Computed values

Task: estimate the optB86b-vdW result for trigonal Co<sub>2</sub>Ag<sub>2</sub>AlAs (P3m1) (+3% uniaxial strain along [0001]).
Answer: mean atomic volume 15.2 A^3/atom

Q: What does DFT (PBEsol) give for hexagonal La<sub>2</sub>Y<sub>2</sub>Si<sub>3</sub> (P-6m2)?
A: The computed band gap E<sub>g</sub> is 0.00 eV.

Q: What does DFT-LDA give for rhombohedral TiAl<sub>3</sub>O<sub>6</sub> (R3) (+1.5% biaxial strain in the (0001) plane)?
A: The magnetization M is 0.10 Bohr magnetons per atom.

In experiments on unstrained Cu2ZnSnSe4 (I-4), the density is 5.67 g/cm³. In experiments on unstrained Cu2ZnSnSe4 (tetragonal, I-4), a = 5.688 Å.
Q: What does DFT (PBE) give for kesterite Cu<sub>2</sub>ZnSnSe<sub>4</sub> (I-4) (-1% biaxial strain in the (001) plane)?
A: The unit cell dimension a is 5.712 Å, the lattice constant c is 11.67 Å, the crystallographic density D<sub>x</sub> is 5.469 g/cm^3, the avg. NN distance r<sub>NN</sub> is 2.461 Å, the shortest bond length from Zn to its first coordination sphere is 2.492 Å and the longest Zn–X distance (X = first-shell neighbor) is 2.492 Å.

Experimentally, TiCo (Pm-3m) has a formation enthalpy of -82.6 kJ/mol (298 K, direct synthesis calorimetry).
Task: estimate the DFT (PBEsol) result for TiCo (P-6m2).
Answer: E<sub>f</sub> -0.03 eV/atom

Task: estimate the MACE-MPA-0 (machine-learned potential) result for trigonal Tl<sub>4</sub>HfSnF<sub>12</sub> (P-3m1) (remark: without LO-TO splitting).
Answer: ω<sub>max</sub>(Γ) 563 cm-1

Task: estimate the DFT (PBE) result for rhombohedral Zr<sub>3</sub>Ge<sub>3</sub>N<sub>8</sub> (R3).
Answer: mean atomic volume 13.2 A^3/atom

Task: estimate the MACE-MPA-0 (machine-learned potential) result for hexagonal YGa<sub>2</sub> (P6/mmm) (+1.5% uniaxial strain along [0001]).
Answer: energy relative to the unstrained structure 0.939 meV/atom and uniaxial normal stress (compression negative) 0.984 GPa